DFT results

Ag2GeSe2S [Cmc21] by HSE06+D3 -> net magnetic moment μ 0.0 μ_B/atom
LaMnO3 [Pnma] by r²SCAN -> net magnetic moment μ 0.8 μ_B/atom
Cr7Mg16N24S [Pm] by HSE06 (remark: the magnetic order is undecided) -> net magnetic moment μ 0.2 μ_B/atom
Cu3AsSeS3 [Cm] by r²SCAN -> net magnetic moment μ 0.0 μ_B/atom
Sn3Ni8Mn5 [R-3m] by r²SCAN -> net magnetic moment μ 1.4 μ_B/atom
Sb3AsS6 [R3m] by r2SCAN+rVV10 -> net magnetic moment μ 0.0 μ_B/atom
TaNd3O4Cl6 [P63/m] by r2SCAN+rVV10 (remark: 4f moments left out) -> net magnetic moment μ 0.0 μ_B/atom
Fe5Ni3 [Cmmm] by r²SCAN -> net magnetic moment μ 2.0 μ_B/atom; vs experiment: Fe0.625Ni0.375 (alloy): saturation moment per atom 1.914 μB (2 K, mean moment, mainly fcc)
PtSr2 [R-3m] by optB86b-vdW -> net magnetic moment μ 0.0 μ_B/atom
Ag3AsSe4 [Pmn21] by HSE06 -> net magnetic moment μ 0.0 μ_B/atom
Sc3AsTe3 [I4132] by r²SCAN -> net magnetic moment μ 0.0 μ_B/atom
Pb3Th5Ge [P63/mcm] by r²SCAN -> net magnetic moment μ 0.0 μ_B/atom
Al16Ru7Sc6 [Fm-3m] by r2SCAN+rVV10 -> net magnetic moment μ 0.0 μ_B/atom
BiScSe [Pnma] by r²SCAN -> net magnetic moment μ 0.0 μ_B/atom
Mn3NiMgO8 [P63mc] by r2SCAN+U -> net magnetic moment μ 0.0 μ_B/atom
Mn4Ce3Ge4 [Immm] by r²SCAN (remark: the magnetic order is undecided) -> net magnetic moment μ 0.0 μ_B/atom
dolerophanite (copper oxysulfate) by r²SCAN -> net magnetic moment μ 0.0 μ_B/atom; vs experiment: CuS0.5O2.5 (alloy, C2/m): saturation moment per atom 0.0575 μB (along b, 1.5 K, neutron diffraction)
SrMg6Ga2 [P4/mmm] by r²SCAN -> net magnetic moment μ 0.0 μ_B/atom
CoGa2F9 [C2/m] by r²SCAN -> net magnetic moment μ 0.0 μ_B/atom
AlZnAsSe [Pmn21] by HSE06 -> net magnetic moment μ 0.0 μ_B/atom
ScMo2O6 [P21/c] by r2SCAN+rVV10 -> net magnetic moment μ 0.1 μ_B/atom
Ag3Sb4Te8 [R-3m] by r2SCAN+rVV10 -> net magnetic moment μ 0.0 μ_B/atom
Zr16SiAs15 [Im-3m] by r²SCAN -> net magnetic moment μ 0.0 μ_B/atom
CuAu-ordered copper gallium diselenide by HSE06 -> net magnetic moment μ 0.0 μ_B/atom
Zn3Hf3O [Fd-3m] by r²SCAN -> net magnetic moment μ 0.0 μ_B/atom
Ti7InZn8F48 [R-3] by r2SCAN0 (remark: the magnetic order is undecided) -> net magnetic moment μ 0.0 μ_B/atom
Au2CuSbO4 [P1] by r²SCAN -> net magnetic moment μ 0.0 μ_B/atom
ZnPd2 [I4/mmm] by r²SCAN -> net magnetic moment μ 0.0 μ_B/atom
Cd3ZnO4 [Pmn21] by r²SCAN -> net magnetic moment μ 0.0 μ_B/atom
Mn4ZnSr7Sb4O24 [P1] by HSE06 -> net magnetic moment μ 0.4 μ_B/atom
VMg7Ag24F48 [P-1] by r²SCAN (remark: the magnetic order is undecided) -> net magnetic moment μ 0.1 μ_B/atom
Pd48BP15 [Cm] by PBEsol -> net magnetic moment μ 0.0 μ_B/atom